Calculated properties

Formula  Space group  System  Method  Result  experiment
ScNbO4  P-4m2  -  B1WC  calculated smallest direct gap 3.451 eV  ScNbO4 (monoclinic wolframite-type, P2/c): band gap 4.8 eV (powder, UV-vis diffuse reflectance)
Pb3CdSnS5  R3m  -  HSE06  calculated smallest direct gap 0.782 eV  -
SnGe6Se3Te4  R3m  -0.75% equibiaxial strain in (0001)  r²SCAN+rVV10  calculated smallest direct gap 0.483 eV  -
CsMg4N2As  P4/mmm  -  HSE06  calculated smallest direct gap 1.154 eV; median energy of the optical transitions 5.284 eV  -
C8H8I4  P21/c  +3% strain applied along the [010] axis  HSE06+D3(BJ)  calculated smallest direct gap 3.605 eV; hole mass (harmonic mean over directions) 1.307 m_e  -
Al2NP  Pmma  -  BEEF-vdW  calculated smallest direct gap 0.443 eV  -
In6WO12  R-3  with the lattice vectors of Tl6WO12  HSE06  calculated smallest direct gap 2.877 eV  -
C22H18N4O6S2  P21/c  +1% strain applied along the [100] axis  HSE06+D3  calculated smallest direct gap 2.162 eV  -
C28H22O2S4  P21/c  under an applied pressure of 1.5 GPa  RS-DDH  calculated smallest direct gap 2.081 eV  -
C10H8Br2F2N2Pt  P-1  under an applied pressure of 0.5 GPa  LDA  calculated smallest direct gap 2.058 eV  -
Sr3MgFe2O9  P-3m1  -  HSE06  calculated smallest direct gap 1.630 eV; largest spin moment on one atom 2.771 μB  -
Zr3TiO8  P-43m  -  LDA  calculated smallest direct gap 3.429 eV  -
Ga2B6N5P3  P3m1  -  PBEsol  calculated smallest direct gap 0.202 eV  -
Cs2Rb2Mg4Sb3As  I4mm  -  HISS  calculated smallest direct gap 1.924 eV; hole mass (harmonic mean over directions) 0.527 m_e; shear modulus (Hill average) 13.47 GPa; Young's modulus (Hill average) 33.01 GPa; elastic constant C11 53.47 GPa; elastic constant C12 7.22 GPa  -
UCu2P2O10  C2/m  +2% biaxial strain in the (010) plane  HSE03  calculated smallest direct gap 3.573 eV; largest spin moment on one atom 0.785 μB  -
HfSn2SiO8  Pmmn  -  TPSS  calculated smallest direct gap 2.088 eV  -